compound & symmetry & case & functional & remark & result & lab value \\
\hline
AgRb5Te3 & P-62m & - & PET-OMat-S (machine-learned potential) & - & minimum optical phonon frequency ω_min at the Γ point (imaginary modes negative) 16.12 cm⁻¹ & - \\
L10 AuCu & P4/mmm & - & DFT-PBEsol & - & unit-cell parameter a 2.800 Å; c lattice constant 3.681 Å; ρ_calc 14.98 g/cm³; nearest-neighbor distance averaged over all atoms 2.704 Å; d_min(Au–first shell) 2.704 Å; maximum first-shell bond length around gold 2.800 Å & a = 2.8, c = 3.67 Å (diffraction); AuCu (tetra-auricupride, P4/mmm): density = 15.03 g/cm³ \\
BiCd3NAs2 & P-6m2 & pressurized to 1.5 GPa & CHGNet 0.3.0 (machine-learned potential) & - & average volume per atom 26 Å³ per atom & - \\
In2Sc2YN5 & P-1 & - & DFT (LDA) & - & effective mass of electrons 0.44 mₑ & - \\
TaSiC2 & P3m1 & - & MACE-MPA-0 (machine-learned potential) & - & ΔHf 0.3 eV/atom & - \\
ordered Hf0.25Zr0.5Ti0.25O2 & Pm & -1% strain applied along the [001] axis & DFT (LDA) & - & average volume per atom 19 Å³ per atom & - \\
Ni2CoMn & Pmmm & -2.4% strain applied along the [100] axis & WC & - & magnetization M 0.0 μ_B/atom & - \\
AlB3N2As2 & P3m1 & using the AlB3N2P2 cell parameters & DFT-PBEsol & - & nearest-neighbor distance averaged over all atoms 1.786 Å; mean distance between the arsenic site and the 4 closest atoms 1.943 Å & - \\
ordered CdS0.75Se0.25 & Amm2 & +3% strain applied along the [010] axis & DFT-PBE & - & unit-cell parameter a 4.248 Å; lattice constant b 8.739 Å; c lattice constant 11.73 Å; ρ_calc 4.767 g/cm³; nearest-neighbor distance averaged over all atoms 2.591 Å; d_min(Cd–first shell) 2.579 Å & - \\
MnCdO2 & R-3m & (0001)-plane biaxial strain: +2.4% & SevenNet-l3i5 (machine-learned potential) & - & average volume per atom 13 Å³ per atom & - \\
Cu2TaNbS6 & Pmc21 & - & DFT (LDA) & doubtful: it includes the strain energy of another functional's geometry & ΔHf -0.9 eV/atom & - \\
Ba3S2Se & P-6m2 & - & GLLB-SC & - & mh* (harmonic average over directions) 1.075 mₑ & - \\
ordered Ga0.5Al0.5P & R3m & - & PET-OMat-S (machine-learned potential) & - & average volume per atom 21 Å³ per atom & - \\
ordered CsCl0.5Br0.5 & P4mm & - & DFT-PBE & - & unit-cell parameter a 4.293 Å; c lattice constant 25.80 Å; ρ_calc 3.993 g/cm³; nearest-neighbor distance averaged over all atoms 3.706 Å; d_min(Br–first shell) 3.757 Å; maximum first-shell bond length around bromine 3.762 Å & - \\
ordered WS0.5Se1.5 & P2/m & (001)-plane biaxial strain: -1% & PBE+D3(BJ) & - & maximum first-shell bond length around sulfur 2.406 Å; strain along the (001) plane normal 0.388 % & - \\
CuNaHBr2 & Pmmm & pressurized to 5 GPa & DFT-PBE & - & average volume per atom 17 Å³ per atom & - \\